Simulation summary

## Hf1 Pb2 S6 Zr1 (space group Pmc2_1)
GGA-PBE results
remark: doubtful: it includes the strain energy of another functional's geometry
mixing energy relative to PbZrS3 and PbHfS3 in the Pnma structure: 0.428 meV atom⁻¹

## rock-salt SnSe (space group Fm-3m), (110) surface, 8.4 Å film
LDA results
ionization potential (IP): 4.78 eV
lab value: SnSe (orthorhombic (GeS-type, Pnma)): ionisation energy 4.92 eV ((100) face, XPS secondary cut-off)

## S1 Se3 Sn1 Zr1 (space group P3m1), substitutional As impurity at the Se site (AsSe) (site 2 of 3), (0001)-oriented, in-plane biaxial strain of -1%, 1 of 12 sites doped
PBE+D3(BJ) results
lattice constant a: 3.722 Å
lattice parameter c: 11.76 Å
average nearest-neighbor distance at the 3-coordinate dopant site: 2.709 Å
volume change per atom: -2.384 %

## Ca2 Cd1 O4 Zn1 (space group P-42m)
MACE-MPA-0 (machine-learned potential) results
formation energy from the elements: -2.13 eV/atom